In experiments on unstrained WC (P-6m2), the resistivity is 19.2 μΩ cm (printed as conductivity) and the resistivity is 19 μΩ cm. Within r²SCAN, hexagonal WC (biaxially strained by +3% in the (0001) plane, cell otherwise fixed) is found to have a phonon-limited basal-plane resistivity at 300 K of 15.64 μΩ-cm, a phonon-induced electrical resistivity in the c direction at 300 K of 21.83 μΩ-cm, an electron-phonon coupling parameter of 0.177 and an electronic mean free path at T = 300 K of 18.76 nm.
Within PBEsol, 1T-LiTiS2 (P-3m1) is found to have a phonon-limited basal-plane resistivity at 300 K of 58.64 μΩ-cm, a phonon-induced electrical resistivity in the c direction at 300 K of 209.7 μΩ-cm, an electron-phonon coupling parameter of 0.698 and an electronic mean free path at T = 300 K of 1.986 nm.
LaH (P6<sub>3</sub>/mmc, no. 194) was studied in PBEsol, where its phonon-limited basal-plane resistivity at 300 K equals 43.65 μΩ-cm, its phonon-induced electrical resistivity in the c direction at 300 K equals 32.30 μΩ-cm and its electronic mean free path at T = 300 K equals 4.629 nm.
When unstrained Ag (Fm-3m) is measured, the resistivity is 1.59 μΩ cm (DC) and the electron–phonon coupling constant is 0.13 (recommended thermodynamic lambda). When unstrained Ag (fcc, Fm-3m) is measured, the resistivity is 1.6 μΩ cm (293 K). Ag (biaxially strained by -3% in the (001) plane, cell otherwise fixed) was studied in r²SCAN, where its phonon-limited basal-plane resistivity at 300 K equals 1.387 μΩ-cm, its phonon-induced electrical resistivity in the c direction at 300 K equals 1.393 μΩ-cm, its electron-phonon coupling parameter equals 0.112 and its electronic mean free path at T = 300 K equals 61.27 nm.
Sc2BC2 (I4/mmm) was studied in PBEsol, where its phonon-limited basal-plane resistivity at 300 K equals 25.99 μΩ-cm, its phonon-induced electrical resistivity in the c direction at 300 K equals 11.23 μΩ-cm, its electron-phonon coupling parameter equals 0.290 and its electronic mean free path at T = 300 K equals 8.371 nm.
When In (I4/mmm) at ambient pressure is measured, the resistivity is 8.33 μΩ cm (in the basal plane, 298 K). When In (fct, I4/mmm) at ambient pressure is measured, the electron–phonon coupling constant is 0.834 (tunnelling spectroscopy). When In (tetragonal, I4/mmm) at ambient pressure is measured, the resistivity is 8 μΩ cm (single crystal, along c, 298 K). bct In (under an applied pressure of 1.5 GPa) was studied in PBEsol, where its phonon-limited basal-plane resistivity at 300 K equals 6.264 μΩ-cm, its phonon-induced electrical resistivity in the c direction at 300 K equals 6.825 μΩ-cm, its electron-phonon coupling parameter equals 0.814 and its electronic mean free path at T = 300 K equals 10.91 nm.
Al<sub>2</sub>PSb (R-3m, no. 166) was studied in PBEsol, where its phonon-limited basal-plane resistivity at 300 K equals 17.89 μΩ-cm, its phonon-induced electrical resistivity in the c direction at 300 K equals 20.01 μΩ-cm, its electron-phonon coupling parameter equals 0.780 and its electronic mean free path at T = 300 K equals 6.910 nm.
As measured, TiAl (phase not stated) has a resistivity of 48.5 μΩ cm (fused sample). gamma-TiAl (P4/mmm, no. 123) was studied in r²SCAN, where its phonon-limited basal-plane resistivity at 300 K equals 14.52 μΩ-cm, its phonon-induced electrical resistivity in the c direction at 300 K equals 26.57 μΩ-cm, its electron-phonon coupling parameter equals 0.384 and its electronic mean free path at T = 300 K equals 6.109 nm.
Experimentally, NbN (phase not stated) has a resistivity of 58 μΩ cm, a resistivity of 78 μΩ cm and an electron–phonon coupling constant of 0.95 (femtosecond pump-probe reflectivity). Within PBEsol, WC-type NbN (remark: doubtful) is found to have a phonon-limited basal-plane resistivity at 300 K of 27.41 μΩ-cm, a phonon-induced electrical resistivity in the c direction at 300 K of 39.02 μΩ-cm, an electron-phonon coupling parameter of 0.101 and an electronic mean free path at T = 300 K of 21.27 nm.
In experiments on unstrained Zr (P63/mmc), the resistivity is 42.9 μΩ cm (298 K) and the resistivity is 41.7 μΩ cm (273 K). Within PBEsol, α-Zr (P63/mmc) (-1% biaxial strain in the (0001) plane) is found to have a phonon-limited basal-plane resistivity at 300 K of 57.59 μΩ-cm, a phonon-induced electrical resistivity in the c direction at 300 K of 43.94 μΩ-cm and an electronic mean free path at T = 300 K of 2.883 nm.
Experiment gives unstrained W (Im-3m) a resistivity of 5.51 μΩ cm (wire-table value), a resistivity of 5.5 μΩ cm (bulk value) and an electron–phonon coupling constant of 0.28 (bulk value). Within r²SCAN, W (under biaxial strain of +2% in the (111) plane) is found to have a phonon-limited basal-plane resistivity at 300 K of 5.773 μΩ-cm, a phonon-induced electrical resistivity in the c direction at 300 K of 5.392 μΩ-cm, an electron-phonon coupling parameter of 0.266 and an electronic mean free path at T = 300 K of 18.23 nm.
Within r²SCAN, NbWAlC (P6<sub>3</sub>mc, no. 186) is found to have a phonon-limited basal-plane resistivity at 300 K of 14.40 μΩ-cm, a phonon-induced electrical resistivity in the c direction at 300 K of 46.41 μΩ-cm, an electron-phonon coupling parameter of 0.414 and an electronic mean free path at T = 300 K of 7.163 nm.
Within PBEsol, TiTaCN (P3m1, no. 156) (in the ZrTaCN lattice) is found to have a phonon-limited basal-plane resistivity at 300 K of 52.47 μΩ-cm, a phonon-induced electrical resistivity in the c direction at 300 K of 28.80 μΩ-cm, an electron-phonon coupling parameter of 0.530 and an electronic mean free path at T = 300 K of 5.121 nm.
HfTiN<sub>2</sub> (R3m, no. 160) was studied in r²SCAN, where its phonon-limited basal-plane resistivity at 300 K equals 27.05 μΩ-cm, its phonon-induced electrical resistivity in the c direction at 300 K equals 31.95 μΩ-cm, its electron-phonon coupling parameter equals 0.554 and its electronic mean free path at T = 300 K equals 4.963 nm.
B1 YS (under biaxial strain of -0.8% in the (001) plane) was studied in r²SCAN, where its phonon-limited basal-plane resistivity at 300 K equals 22.55 μΩ-cm, its phonon-induced electrical resistivity in the c direction at 300 K equals 24.91 μΩ-cm, its electron-phonon coupling parameter equals 0.704 and its electronic mean free path at T = 300 K equals 4.369 nm.
NaAlGa (P4/nmm, no. 129) was studied in PBEsol (remark: doubtful), where its phonon-limited basal-plane resistivity at 300 K equals 16.20 μΩ-cm, its electron-phonon coupling parameter equals 0.566 and its electronic mean free path at T = 300 K equals 8.498 nm.
YPd2Si2 (I4/mmm) was studied in PBEsol, where its phonon-limited basal-plane resistivity at 300 K equals 22.02 μΩ-cm, its phonon-induced electrical resistivity in the c direction at 300 K equals 9.212 μΩ-cm, its electron-phonon coupling parameter equals 0.387 and its electronic mean free path at T = 300 K equals 8.098 nm.
Experiment gives unstrained Ti2AlN (P63/mmc) a resistivity of 25 μΩ cm (300 K, residual resistivity ratio 8.6) and a resistivity of 34.3 μΩ cm (300 K, residual resistivity ratio 2.8). Within PBEsol, Ti<sub>2</sub>AlN MAX phase (under biaxial strain of -1% in the (0001) plane) is found to have a phonon-limited basal-plane resistivity at 300 K of 15.61 μΩ-cm, a phonon-induced electrical resistivity in the c direction at 300 K of 21.60 μΩ-cm, an electron-phonon coupling parameter of 0.242 and an electronic mean free path at T = 300 K of 9.186 nm.
Ru<sub>2</sub>Al<sub>3</sub> (I4/mmm, no. 139) (in the W<sub>2</sub>Al<sub>3</sub> lattice) was studied in PBEsol, where its phonon-limited basal-plane resistivity at 300 K equals 10.35 μΩ-cm, its phonon-induced electrical resistivity in the c direction at 300 K equals 58.09 μΩ-cm, its electron-phonon coupling parameter equals 0.221 and its electronic mean free path at T = 300 K equals 14.65 nm.
alpha-NiS was studied in PBEsol, where its phonon-limited basal-plane resistivity at 300 K equals 52.30 μΩ-cm, its phonon-induced electrical resistivity in the c direction at 300 K equals 28.34 μΩ-cm, its electron-phonon coupling parameter equals 0.768 and its electronic mean free path at T = 300 K equals 3.082 nm.
TaMo<sub>3</sub> (P4/mmm, no. 123) (in the WMo<sub>3</sub> lattice) was studied in r²SCAN, where its phonon-limited basal-plane resistivity at 300 K equals 4.176 μΩ-cm, its phonon-induced electrical resistivity in the c direction at 300 K equals 4.097 μΩ-cm, its electron-phonon coupling parameter equals 0.248 and its electronic mean free path at T = 300 K equals 19.89 nm.
Within PBEsol, HfRuPdSi2 (I-4m2) (on the lattice of HfRuNiSi2) is found to have a phonon-limited basal-plane resistivity at 300 K of 18.95 μΩ-cm, a phonon-induced electrical resistivity in the c direction at 300 K of 9.666 μΩ-cm, an electron-phonon coupling parameter of 0.349 and an electronic mean free path at T = 300 K of 8.760 nm.
Experiment gives TaB2 (P6/mmm) a resistivity of 37.4 μΩ cm (298 K, probably sintered sample) and a resistivity of 14 μΩ cm (295 K, handbook value). Within r²SCAN, hexagonal TaB<sub>2</sub> is found to have a phonon-limited basal-plane resistivity at 300 K of 11.72 μΩ-cm, a phonon-induced electrical resistivity in the c direction at 300 K of 11.74 μΩ-cm, an electron-phonon coupling parameter of 1.115 and an electronic mean free path at T = 300 K of 5.560 nm.
Within r²SCAN, Ti<sub>2</sub>Ag (I4/mmm, no. 139) is found to have a phonon-limited basal-plane resistivity at 300 K of 25.71 μΩ-cm, a phonon-induced electrical resistivity in the c direction at 300 K of 17.78 μΩ-cm, an electron-phonon coupling parameter of 0.306 and an electronic mean free path at T = 300 K of 7.444 nm.
NiAs-type NiTe (P63/mmc) was studied in r²SCAN, where its phonon-limited basal-plane resistivity at 300 K equals 22.15 μΩ-cm, its phonon-induced electrical resistivity in the c direction at 300 K equals 15.50 μΩ-cm, its electron-phonon coupling parameter equals 0.529 and its electronic mean free path at T = 300 K equals 5.302 nm.
AgAl<sub>3</sub> (P-3m1, no. 164) was studied in PBEsol, where its phonon-limited basal-plane resistivity at 300 K equals 5.628 μΩ-cm, its phonon-induced electrical resistivity in the c direction at 300 K equals 5.465 μΩ-cm, its electron-phonon coupling parameter equals 0.436 and its electronic mean free path at T = 300 K equals 14.49 nm.
ScCu<sub>2</sub> (I4/mmm, no. 139) was studied in r²SCAN, where its phonon-limited basal-plane resistivity at 300 K equals 11.97 μΩ-cm, its phonon-induced electrical resistivity in the c direction at 300 K equals 14.57 μΩ-cm, its electron-phonon coupling parameter equals 0.226 and its electronic mean free path at T = 300 K equals 11.74 nm.
Within PBEsol, TaWN<sub>2</sub> (P-6m2, no. 187) (remark: doubtful) is found to have a phonon-limited basal-plane resistivity at 300 K of 30.99 μΩ-cm, a phonon-induced electrical resistivity in the c direction at 300 K of 24.42 μΩ-cm and an electron-phonon coupling parameter of 1.040.
As measured, Y (P63/mmc) has a resistivity of 71.6 μΩ cm (hcp, in the basal plane, 300 K), a resistivity of 35.5 μΩ cm (along c, 295 K, handbook value) and an electron–phonon coupling constant of 0.3 (α). hcp Y (P6<sub>3</sub>/mmc, no. 194) was studied in r²SCAN, where its phonon-limited basal-plane resistivity at 300 K equals 89.84 μΩ-cm, its phonon-induced electrical resistivity in the c direction at 300 K equals 36.60 μΩ-cm, its electron-phonon coupling parameter equals 0.713 and its electronic mean free path at T = 300 K equals 1.980 nm.
In the lab, unstrained Be (P63/mmc) shows a resistivity of 3.38 μΩ cm (single crystal, in the basal plane, 300 K, total resistivity, 99.9+% pure), a resistivity of 3.67 μΩ cm (single crystal, along c, 273 K, 99.99 wt% pure) and an electron–phonon coupling constant of 0.24 (empirical value). Be (P6<sub>3</sub>/mmc, no. 194) (-1.2% uniaxial deformation along [0001]) was studied in PBEsol, where its phonon-limited basal-plane resistivity at 300 K equals 3.100 μΩ-cm, its phonon-induced electrical resistivity in the c direction at 300 K equals 3.990 μΩ-cm, its electron-phonon coupling parameter equals 0.171 and its electronic mean free path at T = 300 K equals 61.72 nm.
Within PBEsol, TaGa<sub>3</sub> (I4/mmm, no. 139) (under biaxial strain of +1.2% in the (001) plane) is found to have a phonon-limited basal-plane resistivity at 300 K of 31.75 μΩ-cm, a phonon-induced electrical resistivity in the c direction at 300 K of 37.39 μΩ-cm, an electron-phonon coupling parameter of 0.214 and an electronic mean free path at T = 300 K of 13.39 nm.
Experimentally, CaSi2 (3-layer polytype, R-3m) at ambient pressure has a resistivity of 33.2 μΩ cm (polycrystal, 273 K). Within PBEsol, 3R-CaSi<sub>2</sub> (under an applied pressure of 4 GPa) is found to have a phonon-limited basal-plane resistivity at 300 K of 36.81 μΩ-cm, a phonon-induced electrical resistivity in the c direction at 300 K of 25.13 μΩ-cm, an electron-phonon coupling parameter of 0.166 and an electronic mean free path at T = 300 K of 13.63 nm.